Within r²SCAN+rVV10, the (100) LaZnPO surface (space group P4/nmm) (8.0 Å thin film) is found to have a valence band maximum below the vacuum level of 4.05 eV.
Within OFR2, neutral Nb on the Pt site (next to 3 Nb and 9 Pt) in NbPt$_7$ (space group C2/m) (supercell of 32 atoms, under platinum-rich conditions) (remark: doubtful: it includes the strain energy of another functional's geometry) is found to have a ΔE$_f$ of 2.23 eV.
the (100) CsGaSe$_2$ surface (space group C2/c) (10.5 Å thin film) was studied in vdW-DF3-opt2 (remark: doubtful: it includes the strain energy of another functional's geometry), where its specific surface energy equals 0.27 J m⁻².
As measured, MoSSe (P3m1) has an optical gap of 1.78 eV (film, 1 layer, 0 K, photoluminescence of the neutral exciton). MoSSe (space group Pnnm) was studied in r²SCAN+D3(BJ), where its theoretical largest eigenvalue gap in the neighborhood of the Fermi level equals 0.962 eV and its theoretical electronic gap between occupied and empty levels equals 0.962 eV.
A substitutional Nb impurity at the Ti site in ordered Hf$_{0.5}$Ti$_{0.5}$Se$_{1.5}$Te$_{0.5}$ (space group P2$_1$/m) (sublattice concentration 1/4) was studied in r²SCAN+D3(BJ), where its lattice parameter a equals 6.409 Å, its unit-cell edge length b equals 3.689 Å, its unit-cell parameter c equals 12.65 Å, its average distance from the dopant site to its 6 nearest neighbors equals 2.620 Å and its volumetric strain based on volume per atom equals -0.014 %.
Within HSE06, neutral interstitial H in YbMgGe (space group Pnma) (24-atom host supercell, chemical potentials taken from the elemental phases) (remark: doubtful: it includes the strain energy of another functional's geometry) is found to have a ΔE$_f$ of 0.31 eV.
A neutral Au vacancy in Ba$_2$Au (space group I4/mcm) (supercell of 24 atoms, under barium-rich conditions) was studied in GGA-PBEsol, where its ΔE$_f$ equals 0.14 eV.
Within r²SCAN, the (100) Y$_2$Cu$_2$O$_5$ surface (space group C2/m) (17.2 Å thin film) is found to have a work function Φ of 4.87 eV.
The (10-10) surface of Y2FeCo3 (space group P63/mmc) (4.4 Å film) was studied in HISS (remark: doubtful: it includes the strain energy of another functional's geometry), where its specific surface energy equals 0.76 J m⁻².
Within HISS, the (110) Ta$_3$Nb$_4$Rh surface (space group P4/mmm) (6.9 Å thin film) (remark: doubtful: it includes the strain energy of another functional's geometry) is found to have a specific surface energy of 2.67 J m⁻².
A neutral Se self-interstitial in ordered MgPbSe$_{1.5}$Te$_{0.5}$ (space group P1) (32-atom host supercell, chemical potentials taken from the elemental phases) was studied in r²SCAN, where its ΔE$_f$ equals 0.04 eV.
Within HSE06, a sheet of SnFBr (space group P21/m) (1 layer) is found to have a theoretical band gap E$_g$ of 3.86 eV.
Within r²SCAN, a substitutional Cu impurity at the Co site in Heusler Co$_2$FeSi (sublattice concentration 1/16) is found to have a lattice parameter a of 5.607 Å, an average distance from the dopant site to its 8 nearest neighbors of 2.442 Å and a volumetric strain based on volume per atom of 0.379 %.
A substitutional Cd impurity at the Na site in Na$_2$Ba$_2$UO$_2$S$_4$ (space group P-1) (25% Cd substitution) was studied in r²SCANh (remark: doubtful), where its theoretical largest eigenvalue gap in the neighborhood of the Fermi level equals 0.964 eV and its theoretical electronic gap between occupied and empty levels equals 0.964 eV.
Within r²SCAN, the (010) LaYNiCu surface (space group Amm2) (3.8 Å thin film) is found to have a density of states N(E) averaged over approximately E$_F$ ± 0.2 eV of 0.929 states/eV per atom.
ordered ZrW$_{0.5}$Mo$_{1.5}$ (space group R-3m) was studied in LDA, where its density of states N(E) averaged over approximately E$_F$ ± 0.4 eV equals 0.610 states/eV per atom.